Calculated properties

We ran PBE on Lu2InGaO6 (P-6m2) and found that its K0 is 158 GPa.
When Lu₂CoZn₄Pb₄ (Pmm2) is calculated with SevenNet-l3i5 (machine-learned potential), the K0 is 60 GPa.
When Li₄SnH₄ (I4/m) is calculated with SevenNet-l3i5 (machine-learned potential) (remark: doubtful: it relaxed to a cell whose proportions differ from the given one's by over 8%), the K0 is 41 GPa.
When face-centered cubic Ni is calculated with revPBE, the K0 is 182 GPa. When it is measured, the bulk modulus is 177.3 GPa (fcc).
We ran PET-OMAD-S (machine-learned potential) on CuCdS₂ (C2/m) and found that its K0 is 57 GPa.
We ran PET-OMAD-S (machine-learned potential) on In3I2Br (P-6m2) and found that its K0 is 17 GPa.
When Lu₂ScAlO₆ (P-6m2) is calculated with PBEsol, the K0 is 179 GPa.
When PbGe₉ (Imm2) is calculated with GFN1-xTB (tight binding), the K0 is 65 GPa.
When CsI (P63/mmc) (at 1 GPa) is calculated with PBE+D4, the K0 is 14 GPa. Experimentally, CsI (Pm-3m) at ambient pressure has a bulk modulus of 12.4 GPa (single crystal, 295 K, from single-crystal elastic constants).
When TlCaCl₃ (Pm-3m) (on the lattice of CsCaCl3) is calculated with LDA, the K0 is 29 GPa.
We ran LDA on Zn₂SbI (P3m1) and found that its K0 is 35 GPa.
When ZrHfO₄ (R-3m) is calculated with MACE-MPA-0 (machine-learned potential), the K0 is 239 GPa.
When NbP (I4₁md) is calculated with r2SCAN, the K0 is 195 GPa. Experiment gives NbP (I41md) a bulk modulus of 207 GPa (synchrotron XRD in a diamond anvil cell).
We ran TPSS on wurtzite AlAs (P6₃mc) and found that its K0 is 71 GPa. As measured, AlAs (zincblende, F-43m) has a bulk modulus of 77 GPa.
We ran PET-OMat-S (machine-learned potential) on ScZrIr₄ (F-43m) and found that its K0 is 226 GPa.
We ran PET-OMAD-S (machine-learned potential) on Ba4BiAs (Cmcm) and found that its K0 is 25 GPa.